Simulation summary

MACE-MPA-0+D3(BJ) (machine-learned potential) gives ordered Ga₀.₅Al₀.₅N [P3m1, no. 156] a cell volume per atom of 11 Å3/atom.

DFT-PBE predicts that ordered PbS₀.₅Se₀.₅ [R3̄m, no. 166] (+1.5% biaxial strain in the (0001) plane) has a cell volume per atom of 29 Å3/atom.

DFT-PBEsol predicts that ordered HfSi₀.₇₅Ge₀.₂₅ [P2/m, no. 10] has a cell volume per atom of 17 Å3/atom.

MACE-MPA-0 (machine-learned potential) gives ordered Ta₀.₇₅Nb₀.₂₅C [Pm3̄m, no. 221] a cell volume per atom of 11 Å3/atom.

PET-OMAD-S+D3(BJ) (machine-learned potential) predicts that ordered WS₀.₇₅SeTe₀.₂₅ [Cm, no. 8] (-1.6% uniaxial strain along [010]) has a cell volume per atom of 18 Å3/atom.

PBE+U predicts that LaV₅O₁₂ [R3̄m, no. 166] has a cell volume per atom of 13 Å3/atom.

DFT-PBEsol predicts that ReO3-type AlF₃ has a cell volume per atom of 12 Å3/atom. As measured, AlF3 (R-3c) has a volume of 10.90 Å³/atom (diffraction).

PET-MAD-S 1.6 (machine-learned potential) predicts that ordered Si₀.₅Sn₀.₅ [Pmma, no. 51] (+1.5% biaxial strain in the (001) plane) has a cell volume per atom of 27 Å3/atom.